DFT results

compound & space group & system & theory & remark & result & expt. \\
\hline
antimony(III) telluride & P$\bar{3}$c1, no. 165 & - & r²SCAN+D4 & - & density 6.03 g/cm³; energy above competing phases 12 meV/atom & Sb2Te3 (R-3m): density = 6.4918 g/cm³ (powder, X-ray density, XRD Rietveld refinement) \\
Cd$_4$(SH)S$_3$Br & P2$_1$/m, no. 11 & - & r²SCAN+rVV10 & - & volume 24.6 Å³ per atom & - \\
NiSc$_2$S$_3$ & C2/c, no. 15 & - & r2SCAN & - & formation energy -1.65 eV per atom & - \\
Zn$_2$SnSiN$_4$ & Pc, no. 7 & - & r2SCAN & - & shear modulus 92 GPa; Young's modulus 236 GPa & - \\
Si$_2$C$_3$H$_6$ & R$\bar{3}$c, no. 167 & - & HSE06 & - & calculated least direct gap 4.77 eV & - \\
CaCdPd$_2$Sn$_4$O$_{12}$(001) surface & Pmmm, no. 47 & - & r²SCAN+rVV10 & - & surface energy 1.57 J/m² & - \\
Zn2ScTi2TaO10 & Pmmn & - & r2SCAN & - & volume 12.1 Å³ per atom & - \\
NiPt & R-3m & - & r2SCAN & - & largest atomic moment 0.96 μB; magnetisation 0.48 T; size of the spin polarisation at Fermi level 66 %; lead of parallel spins over the best other order 7 meV per magnetic atom & Ni0.5Pt0.5 (alloy, Fm-3m): ordered moment = 0.28 μB (for Ni, magnetic diffuse neutron scattering), saturation moment per atom = 0.22 μB (average moment per atom) \\
BaThP2 & R-3m & - & r2SCAN & - & net magnetic moment 0.00 μB per atom & - \\
Cu$_{13}$O$_7$ & P$\bar{1}$, no. 2 & - & r²SCAN+U+rVV10 & - & largest atomic moment 0.44 μB; magnetisation 0.00 T; lead of parallel spins over the best other order -2 meV per magnetic atom & - \\
Ce3Pd2O8 & I4/mmm & - & r2SCAN & - & density 7.37 g/cm³; energy above competing phases 71 meV/atom; cohesive energy 5.98 eV/atom & - \\
KCr$_2$O$_4$ & P2$_1$/m, no. 11 & - & r²SCAN+U & - & shear modulus 40 GPa; Young's modulus 103 GPa & - \\
OsSiAsP & Pnma & - & r2SCAN & - & density 8.21 g/cm³; energy above competing phases 77 meV/atom; cohesive energy 5.09 eV/atom & - \\
Cu$_2$CdSiTe$_2$S$_2$ & C2, no. 5 & - & HSE06 & - & calculated least direct gap 1.66 eV; calculated band gap with spin-orbit coupling 1.58 eV; density 5.18 g/cm³; energy above competing phases 54 meV/atom & - \\
ScTaGe & I4/mmm & (001) surface & r2SCAN & - & surface energy 1.01 J/m² & - \\
AgHgCdGaS$_4$ & Pc, no. 7 & - & DD-r²SCANH with spin-orbit coupling & - & excess of the least direct gap over the band gap by DD-r2SCANH 0.00 eV & - \\
Mo20FeSi42 & P2 & - & r2SCAN & the magnetic order is undecided & largest atomic moment 1.94 μB; magnetisation 0.03 T; lead of parallel spins over the best other order 0.0 meV per magnetic atom & - \\
Bi$_{11}$CmGe$_{12}$Te$_{36}$ & P321, no. 150 & - & r²SCAN+rVV10 & the magnetic order is undecided & largest atomic moment 6.86 μB; magnetisation 0.04 T; lead of parallel spins over the best other order 0.0 meV per magnetic atom & - \\
Ag$_4$PbCd$_2$SnS$_8$ & P$\bar{4}$, no. 81 & - & r²SCAN+rVV10 & - & volume 24.6 Å³ per atom & - \\
Be$_4$W$_2$H$_{12}$C$_3$O$_8$F$_4$ & Cmc2$_1$, no. 36 & - & HSE06 & - & calculated least direct gap 6.45 eV; calculated band gap with spin-orbit coupling 6.39 eV & - \\
La$_2$GaAlO$_6$ & R$\bar{3}$, no. 148 & - & PBE0 & - & calculated band gap 6.64 eV & - \\
Ag$_3$Al$_5$S$_9$ & Cc, no. 9 & - & r²SCAN+rVV10 & - & formation energy -0.95 eV per atom & - \\
MgTi$_3$N$_4$ & Cmmm, no. 65 & - & r2SCAN & - & formation energy -1.77 eV per atom & - \\
SrBi$_4$ZnO$_{12}$ & P2$_1$/m, no. 11 & - & r²SCAN+rVV10 & - & shear modulus 34 GPa; Young's modulus 90 GPa & - \\